Calculated properties

CsCoFeO₄ (space group #5); r2SCAN+U fit to orders, Monte Carlo; Néel temperature by the fit to orders: 1234 K
tetragonal double perovskite Sr2CdWO6 (space group I4/m); r2SCAN+rVV10; net moment: 0.00 μB per atom
LiZn2BO4 (space group Pmn21); r2SCAN; density: 4.65 g/cm³; energy above competing phases: 13 meV/atom; cohesive energy: 4.85 eV/atom
Eu2Hf2O7 (space group P-4m2); r2SCAN; energy of formation: -3.26 eV per atom
monoclinic NaSbS₂ (space group #15); r2SCAN+rVV10; shear modulus: 17 GPa; Young's modulus: 43 GPa
LiFeTiO₄ (space group #74); r2SCAN; density: 3.95 g/cm³; cohesive energy: 5.68 eV/atom
Ba₂La₂Mn₄O₁₁ (space group #65), double counting: fixed, kelvin: 600; PBEsol+DMFT at 600 K with a fixed double counting, paramagnetic; paramagnet's gap by DMFT: 0.4 eV; paramagnet's largest lasting local moment along one axis by DMFT: 3.8 μB; largest instantaneous local moment along one axis by DMFT: 3.95 μB
Pt2Cu3Al3 (space group Pn-3m); r2SCAN; density: 10.24 g/cm³; energy above competing phases: 90 meV/atom; cohesive energy: 4.81 eV/atom; states at Fermi level: 0.28 per eV per atom
NiOsSi (space group #189); r2SCAN; density: 12.85 g/cm³; energy above competing phases: 44 meV/atom; cohesive energy: 6.16 eV/atom; states at Fermi level: 0.66 per eV per atom
La₂CeO₅ (space group #15); a learned potential, on a structure that the potential relaxed and DFT didn't; volume by a learned potential, on a structure that it relaxed and DFT didn't: 16.33 Å³ per atom; formation energy by a learned potential, on a structure that it relaxed and DFT didn't: -3.740 eV per atom; energy above rivals by a learned potential, on a structure that it relaxed and DFT didn't: 35 meV per atom
MoF₃ (space group #139); r2SCAN; energy of formation: -2.58 eV per atom
Zr2Ti2Ni4Be2Si5 (space group I4/mmm); the learned potential PET-OMATPES, at its own relaxed structure and not DFT's; volume in a learned potential, at its own relaxed structure: 13.06 Å³ per atom; formation energy in a learned potential, at its own relaxed structures: -0.733 eV per atom; energy above rivals in a learned potential, at its own relaxed structures: 58 meV per atom
K₂BaMo₂O₈ (space group #166); r2SCAN+rVV10; density: 4.11 g/cm³; energy above competing phases: -7 meV/atom; cohesive energy: 5.52 eV/atom
NaLaTe₂ (space group #166); r2SCAN; energy of formation: -1.67 eV per atom
Mg₃NiO₄ (space group #221); r2SCAN+U; density: 4.38 g/cm³; energy above competing phases: -5 meV/atom
pentahydrite (MgSO₄·5H₂O); r2SCAN; electronic permittivity by r2SCAN: 2.26
MnFe₂O₄ (space group #51); r2SCAN (remark: the magnetic order is undecided); largest atomic moment: 3.68 μB; magnetisation: 0.63 T; size of the spin polarisation at Fermi level: 30 %; lead of parallel spins over the best other order: -247 meV per magnetic atom [measured: MnFe2O4 (Fd-3m): saturation magnetisation = 0.51 T (298 K); MnFe2O4 (spinel, Fd-3m): ordered moment = 4.6 μB (for Mn, 4.2 K, tetrahedral A-site average, about 81% Mn, rest Fe, neutron diffraction)]
NaLiSO₄ (space group #82); r2SCAN; net moment: 0.00 μB per atom
PbO₂ (space group #189); PBE; volume: 12.4 Å³ per atom [measured: PbO2 (P42/mnm): volume = 13.87 Å³/atom (diffraction)]
BaNi₂V₂O₈ (space group #148); PBE; volume: 13.1 Å³ per atom [measured: volume = 12.55 Å³/atom (diffraction)]
Cu₂S (space group #164); r2SCAN+rVV10; volume: 14.3 Å³ per atom [measured: Cu2S (P43212): volume = 15.02 Å³/atom (diffraction)]
LuNi₄InSi (space group #216); r2SCAN; calculated band gap: 0.00 eV
K₂Zn₃S₄ (space group #72); PBE; density: 3.14 g/cm³; cohesive energy: 2.89 eV/atom
CrOF (space group Pmn21); PBE; density: 4.48 g/cm³; energy above competing phases: 53 meV/atom; cohesive energy: 5.02 eV/atom